Computed values

δ′-NbN (space group P63/mmc); r²SCAN; cell volume per atom 10.7 A^3/atom; vs experiment: volume 10.55 Å³/atom (diffraction)
GaAlAsSb (space group R3m); LDA; cell volume per atom 25.3 A^3/atom
Fe3CoB4 (space group Imm2), +0.5% uniaxial strain along [100]; GGA-PBE; cell volume per atom 8.0 A^3/atom
PbAl2ZrO6 (space group I-42m), pressurized to 5 GPa; HSE06@PBE; computed smallest direct gap 4.108 eV
hexagonal diamond Si; GFN1-xTB (tight binding); cell volume per atom 22.0 A^3/atom; vs experiment: Si (Fd-3m): volume 20.02 Å³/atom (diffraction)
tetradymite-type Sb2SeTe2, +3% uniaxial strain parallel to [11-20]; LDA (remark: without LO-TO splitting); ω_max(Γ) 176 1/cm; vs experiment: unstrained Sb2SeTe2 (rhombohedral tetradymite-type, R-3m): highest zone-centre phonon 168 cm⁻¹ (300 K, polarised micro-Raman)
HfN (space group P63/mmc), initialized in the NiAs-type phase; RPBE (remark: doubtful: it includes the strain energy of another functional's geometry); ΔHf -1.39 eV/atom; vs experiment: HfN (NaCl type, Fm-3m): formation enthalpy -369.4 kJ/mol
rock-salt CaSe (space group Fm-3m), +1.5% uniaxial strain along [110]; GW (G0W0 from PBE); computed energy gap 3.69 eV; vs experiment: unstrained CaSe (NaCl structure, Fm-3m): band gap 3.85 eV (2 K, indirect, X-Gamma)
TaO2F (space group P42/mmc), ε_biax = -0.8% in the (100) plane; GLLB-SC; computed energy gap 4.47 eV; vs experiment: unstrained TaO2F (Pm-3m): optical gap 4.1 eV (powder, diffuse reflectance)
Cd5MgS3Se3 (space group P3m1); HSE; computed energy gap 1.79 eV
NiAs-type MoN (space group P63/mmc), ε_biax = +0.75% in the (0001) plane; PET-OMat-S (machine-learned potential); ΔE vs. the undeformed cell 2.040 meV/atom; mean in-plane normal stress in the tension-positive convention 4.291 GPa
MgTe (space group P63mc), +2% uniaxial strain parallel to [11-20]; GGA-PBEsol; lattice parameter a 4.550 Å; lattice parameter c 14.77 Å; mass per unit volume 3.756 g/cm³; avg. NN distance rNN 2.789 Å; min. Mg–1NN distance 2.787 Å; longest Mg bond length in the first coordination shell 2.801 Å; vs experiment: unstrained MgTe (wurtzite, P63mc): density 3.85 g/cm³